First-principles data

formula	space group	case	measured	theory	remark	energy of formation [eV per atom]
MnFe2Pt2Ni7	Pmmm	-	-	revPBE	doubtful: it includes the strain energy of another functional's geometry	-0.18
In5Ga2PAs6	R3m	-	-	PET-OMAD-S (machine-learned potential)	-	-0.21
Ag4Te3	R-3m	-	-	WC	doubtful: it includes the strain energy of another functional's geometry	0.12
Y2AuP3	P-6m2	-	-	PET-OMAD-S (machine-learned potential)	-	-0.83
Hg4SeTe3	I-42m	-	-	PET-MAD-S 1.6 (machine-learned potential)	-	-0.22
BaZrS3	P63/mmc	-	-	MACE-MPA-0 (machine-learned potential)	-	-1.76
H2TaNbO6	R3	-	-	MACE-MPA-0 (machine-learned potential)	-	-2.09
Hf2TiN3	C2/m	C2/m ordering	-	PET-OMAD-S (machine-learned potential)	-	-1.93
cubic SrZrO3	Pm-3m	-	SrZrO3 (Pnma): formation enthalpy = -1778.2 kJ/mol, or -3.686 eV/atom (298 K)	SevenNet-0 (machine-learned potential)	-	-3.22
LiGa	Fd-3m	-	formation enthalpy = -69 kJ/mol (by direct reaction calorimetry)	GGA-PBEsol	-	-0.34
YPaO4	I41/amd	-	-	MACE-MPA-0+D3(BJ) (machine-learned potential)	-	-3.96
HgSbO2	R-3m	-	-	rVV10	doubtful: it includes the strain energy of another functional's geometry	-0.79
InGaSb2	F-43m	-	-	SevenNet-0 (machine-learned potential)	-	-0.12
Zr10Al3P3	P-62m	-	-	GGA-PBE	-	-0.76
Sb2Se3	Pnma	-	formation enthalpy = -128 kJ/mol (at 298.15 K, by direct synthesis calorimetry)	MACE-MPA-0+D3(BJ) (machine-learned potential)	-	-0.29
Pb2RuSnO6	C2/m	-	-	GGA-PBE	doubtful: it includes the strain energy of another functional's geometry	-1.06